DFT results

With DFT (LDA), we obtain for rhombohedral CoPt (R-3m, rhombohedral) (at 10 GPa) a magnetic moment per atom of 1.04 μB per atom. Measurements on CoPt (P4/mmm) at ambient pressure find a net moment of 1.2 μB/atom.

With MS1, we obtain for tetragonal AsFe (I4<sub>1</sub>md, tetragonal) a magnetic moment per atom of 0.81 μB per atom.

Calculations on rhombohedral Cl<sub>6</sub>NiSn (R-3, rhombohedral) with SCAN+rVV10 yield a magnetic moment per atom of 0.25 μB per atom.

With DFT (r2SCAN), we obtain for monoclinic Co<sub>2</sub>Cu<sub>5</sub>Ni<sub>5</sub> (C2/m, monoclinic) a magnetic moment per atom of 0.54 μB per atom.

Calculations on Ni2CoIn2 (P3m1) with DFT-PBEsol yield a magnetic moment per atom of 0.28 μB per atom.

Calculations on tetragonal Hf<sub>2</sub>MnPt<sub>9</sub> (P4/mmm, tetragonal) (ferromagnetic order) with DFT-PBEsol yield a magnetic moment per atom of 0.37 μB per atom.

With DFT-PBEsol, we obtain for rhombohedral C<sub>4</sub>Cr<sub>2</sub>HfTa (R-3m, rhombohedral) a magnetic moment per atom of 0.36 μB per atom.

With WC, we obtain for monoclinic Cr<sub>2</sub>Cu<sub>2</sub>S<sub>6</sub>Sb (C2/m, monoclinic) (↑↑↓ spin order) a magnetic moment per atom of 0.13 μB per atom.